Simulation summary

In the lab, BaZrO3 (Pm-3m) shows a density of 6.26 g/cm³ (pycnometry).
Q: What does DFT (r2SCAN) give for tetragonal barium zirconate (I4/mcm, tetragonal)?
A: The lattice constant a is 5.945 Å, the lattice constant c is 8.412 Å, the density is 6.178 g/cm³, the mean distance to the nearest neighbour is 2.267 Å and the shortest distance between two atoms is 2.103 Å.

Q: What does DFT (PBE) give for rhombohedral Zr4C3N (R-3m, rhombohedral)?
A: The lattice constant a is 3.316 Å and the lattice constant c is 32.43 Å.

Task: estimate the DFT (r2SCAN) result for monoclinic tantalum pentoxide (C2/m, monoclinic).
Answer: lattice constant a 8.441 Å, lattice constant b 6.801 Å, lattice constant c 5.556 Å and β of the conventional cell 129.8 °

Measurements on WP (MnP type, Pnma) find a density of 12.06 g/cm³ (direct density measurement).
Q: What does DFT (PBEsol) give for hexagonal tungsten phosphide (P-6m2, hexagonal)?
A: The lattice constant a is 3.214 Å, the lattice constant c is 3.192 Å, the density is 12.49 g/cm³, the mean distance to the nearest neighbour is 2.448 Å and the shortest distance between two atoms is 2.448 Å.

Q: What does DFT (r2SCAN) give for Cu3Al (P21/m)?
A: The lattice constant a is 4.230 Å, the lattice constant b is 2.765 Å, the lattice constant c is 8.579 Å and the β of the conventional cell is 102.5 °.

Q: What does DFT (PBE) give for La2Au3Sb (Pmm2) (under +1% of biaxial strain in the (001) plane (on the ordered crystal's own axes))?
A: The lattice constant a is 4.029 Å, the lattice constant b is 4.680 Å and the lattice constant c is 8.363 Å.

Task: estimate the DFT (PBEsol) result for tetragonal ScV4N5 (P4/mmm, tetragonal).
Answer: lattice constant a 7.038 Å, lattice constant c 3.036 Å, density 3.519 g/cm³, mean distance to the nearest neighbour 1.836 Å and mean distance from V to its 3 nearest neighbours 1.821 Å

Q: What does DFT (PBEsol) give for tetragonal palladium tetrafluoride (I4_1md, tetragonal)?
A: The lattice constant a is 6.578 Å and the lattice constant c is 5.925 Å.

Q: What does DFT (PBEsol) give for a P_O center (next to 1 Ge, 1 Si and 1 Ti) in orthorhombic SnGeTiSiO8 (Imm2, orthorhombic) (1 of 24 replaced)?
A: The lattice constant a is 6.335 Å, the lattice constant b is 6.570 Å, the lattice constant c is 5.996 Å, the mean distance from the doped site to its 3 nearest neighbours is 2.277 Å and the change in volume per atom is 4.745 %.

Task: estimate the DFT (PBEsol) result for trigonal TiMo7N8 (P3m1, trigonal).
Answer: lattice constant a 5.674 Å and lattice constant c 5.602 Å

Q: What does DFT (PBE) give for CuAlAsI (I212121)?
A: The lattice constant a is 5.918 Å, the lattice constant b is 5.979 Å and the lattice constant c is 11.96 Å.

Experiment gives AuCuSn2 (P-3m1) a = 4.26, c = 5.269 Å (single crystal, X-ray diffraction).
Q: What does DFT (PBE) give for AuCuSn2 (P-3m1)?
A: The lattice constant a is 4.313 Å, the lattice constant c is 5.333 Å, the density is 9.623 g/cm³, the mean distance to the nearest neighbour is 2.720 Å and the shortest distance between two atoms is 2.667 Å.